| Compound | Space group | System | Method | Average volume per atom [Å³/atom] | expt. |
|---|---|---|---|---|---|
| Ba2Au2Sn | Immm | -3% biaxial strain in the (100) plane | MACE-MPA-0 (machine-learned potential) | 30.4 | - |
| Na2LiTlCl6 | Fm-3m | - | PBEsol | 25.4 | - |
| BaPdAu2 | R-3m | - | PET-MAD-S 1.6 (machine-learned potential) | 25.3 | - |
| Pb4SSe2Te | R3m | +1.5% biaxial strain in the (11-20) plane | vdW-DF-C09 | 30.1 | - |
| Hf8Ga2SiGe | P422 | - | r2SCAN | 19.2 | - |
| Ca2SeTe | P4/mmm | - | PET-OMAD-S (machine-learned potential) | 28.3 | - |
| InAlGa2As3Sb | #8 | -1% biaxial strain in the (100) plane | PET-OMat-S (machine-learned potential) | 26.2 | - |
| B2 ruthenium monosilicide | - | -3.6% axial strain in the [111] direction | vdW-DF-cx | 12.4 | - |
| Ga$_2$In$_2$AsP$_3$ | Pm | - | PET-OMat-S (machine-learned potential) | 24.3 | - |
| AlCl3 | R-3 | - | r2SCAN+D3(BJ) | 22.1 | AlCl3 (C2/m): volume 22.09 Å³/atom (diffraction) |
| intermetallic Sc$_3$Mn$_2$Zn | P4/mmm | - | PBEsol | 16.6 | - |
| Zn$_6$Se$_2$TeS$_3$ | P1 | - | PET-MAD-S 1.6 (machine-learned potential) | 22.0 | - |
| copper aluminum germanide CuAl$_6$Ge$_2$ | P$\bar{6}$2m | - | PET-OMAD-S (machine-learned potential) | 16.4 | - |
| AlB2-type chromium diboride | - | - | SCAN | 7.8 | volume 7.82 Å³/atom (diffraction) |
| rubidium potassium sodium phosphide RbKNaP | P6$_3$mc | - | PET-OMat-S (machine-learned potential) | 33.6 | - |
| lanthanum nickel antimonide La$_2$NiSb | Amm2 | - | LDA | 25.5 | - |
| Hg$_3$ZnSeTe$_3$ | R3m | - | r2SCAN | 32.1 | - |
| sodium bismuth selenide NaBiSe$_2$ | R$\bar{3}$m | - | r2SCAN | 26.9 | - |
| K3ZnF6 | P-1 | -1.5% biaxial strain in the (001) plane | HSE03 | 16.6 | - |
| intermetallic ZrPtCuAl | F$\bar{4}$3m | - | MACE-MPA-0 (machine-learned potential) | 16.2 | - |
| Ti$_2$NbC$_2$N | P3m1 | - | LDA | 9.9 | - |
| cesium neodymium sulfide CsNdS$_2$ | P6$_3$/mmc | at 3 gigapascals | PET-OMat-S (machine-learned potential) | 29.5 | - |
| intermetallic Pd$_3$Sn | Pmmn | - | PBEsol | 15.7 | Pd3Sn (Pm-3m): volume 15.71 Å³/atom (diffraction) |
| barium strontium mercury arsenide BaSrHgAs$_2$ | Cmc2$_1$ | - | MS-B86bl | 31.1 | - |
| yttrium titanium oxide YTiO | P4/nmm | - | PBEsol | 15.0 | - |
| Ti3GaC | Cmcm | - | MACE-MPA-0 (machine-learned potential) | 14.1 | - |
| Sn$_2$Ge$_5$Pb | R3m | - | GFN1-xTB (tight binding) | 28.6 | - |
| magnesium zinc cadmium selenide Mg$_2$ZnCdSe$_4$ | Cm | biaxially strained by +1% in the (010) plane | LDA | 25.5 | - |
| Ag2MgSnCl6 | R3 | - | PET-MAD-S 1.6 (machine-learned potential) | 24.7 | - |
| intermetallic VW | Fd$\bar{3}$m | - | LDA | 14.0 | - |
| scandium indium telluride ScInTe$_2$ | P6$_3$/mmc | - | r2SCAN | 30.9 | - |
| TaS (tantalum monosulfide) | Cm | - | HSE12s | 16.1 | - |